First-principles data

Compound	Space group	Case	Theory	Remark	Result	experiment
Cu	-	(0001) film, about 10 Å thick	DFT-LDA	-	electronic density of states near the Fermi level (within about 0.2 eV) 0.355 states/eV per atom	-
B2 LiHg	-	neutral vacancy on the lithium sublattice (V_Li), 32-atom cell, Li-rich	r2SCAN meta-GGA	-	ΔEf 1.0 eV	-
MnP-type NiSi	Pnma	(001) surface, 8.3 Å film	r2SCAN meta-GGA	-	surface formation energy 2.1 J/m^2	-
trigonal Ga4Se3S	P3m1	bromine replacing selenium (Br_Se) (site 2 of 3), 1 in 12	PBE+D3(BJ)	doubtful: the moment doesn't fit the electron count, so bands are partly filled on this k-mesh	total spin magnetic moment of the cell 0.556 μB; highest spin moment of any atom 0.029 μB	-
alpha-cristobalite SiO2	P41212	neutral vacancy on the silicon sublattice (V_Si), 24-atom cell, O-rich	SevenNet-l3i5 (machine-learned potential)	-	ΔEf 7.4 eV	-
monoclinic GeSi2N4	Pm	carbon replacing nitrogen (C_N) (site 2 of 8), 6.25% C	LAK	-	total spin magnetic moment of the cell 1 μB; highest spin moment of any atom 0.409 μB	-
tetragonal NaNbO3	P4/mbm	-	DFT (PBE)	-	cell volume per atom 12 Å^3/atom	NaNbO3 (Pbcm): volume = 11.88 Å³/atom (diffraction)
monoclinic Pt2GeSi	P21/m	-	PET-OMAD-S (machine-learned potential)	without LO-TO splitting	highest phonon wavenumber at q = 0 (without LO–TO splitting) 380 cm^-1	-
orthorhombic NiRhCuAl	Pmm2	(110) surface, 8.6 Å film	DFT (PBE)	-	electronic density of states near the Fermi level (within about 0.2 eV) 0.870 states/eV per atom	-
cubic AlP	Pa-3	neutral vacancy on the phosphorus sublattice (V_P), 32-atom cell, Al-rich	revPBE	doubtful: it includes the strain energy of another functional's geometry	ΔEf 2.1 eV	-
orthorhombic CoCuSi2	Pmn21	(100) surface, 6.8 Å film	DFT (PBEsol)	-	mean distance to the closest neighbouring atom 2.250 Å; slab thickness d between the centres of the outermost atoms 5.101 Å; minimum atomic pair distance r_min 2.207 Å	-
tausonite (SrTiO3)	-	-	optB88-vdW	-	bulk modulus B 179 GPa	bulk modulus = 177 GPa (cubic perovskite, resonant ultrasound spectroscopy)
α-ScHO2	Pnma	-	MACE-MPA-0+D3(BJ) (machine-learned potential)	-	cell volume per atom 10 Å^3/atom	-
Ge3Si3N8	P-6	neutral Si vacancy, 28-atom cell	HSEsol	doubtful: the moment doesn't fit the electron count, so bands are partly filled on this k-mesh	calculated largest energy gap near the Fermi level 1.723 eV; calculated E_LUMO − E_HOMO 0.000 eV; total spin magnetic moment of the cell 3.251 μB; highest spin moment of any atom 0.790 μB	-
trigonal Cu2InAlO4	P-3m1	(10-10) surface, 5.3 Å film	PBE+D3(BJ)	-	CBM depth below vacuum 4.2 eV	-
ReSTe	F-43m	(001) surface, 15.2 Å film	DFT (PBE)	-	WF 4.7 eV	-